Calculated properties

Calculations on IrRuNb₂O₈ (Imm2) with r2SCAN (remark: doubtful: the gap is so narrow that the bands may be crossed or inverted) yield a computed energy band gap of 0.06 eV.
In the lab, EuLi2GeS4 (I-42m) shows a band gap of 2.54 eV. With r2SCAN, we obtain for EuLi₂GeS₄ (I4̄2m) a computed energy band gap of 0.15 eV.
With HSE06+D3(BJ), we obtain for VF4 (P21/c) (no spin) a computed energy band gap of 0.00 eV.
With GW (G0W0 from r2SCAN), we obtain for AlSBr (P2₁/m) a computed energy band gap of 5.61 eV.
With HSEsol, we obtain for CdLi₂GeS₃Se (Cm) a computed energy band gap of 3.01 eV.
Calculations on Ga₅OsU (P4/mmm) (+3% biaxial strain in the (100) plane) with optB88-vdW+SOC yield a computed energy band gap of 0.00 eV.
Calculations on HfBa₂OS₃ (Immm) (+0.5% biaxial strain in the (001) plane) with GW (G0W0 from r2SCAN) yield a computed energy band gap of 3.11 eV.
With HSE06+D3(BJ), we obtain for C₁₈H₈N₄O₂ (C2/m) (at 2 GPa) a computed energy band gap of 2.63 eV.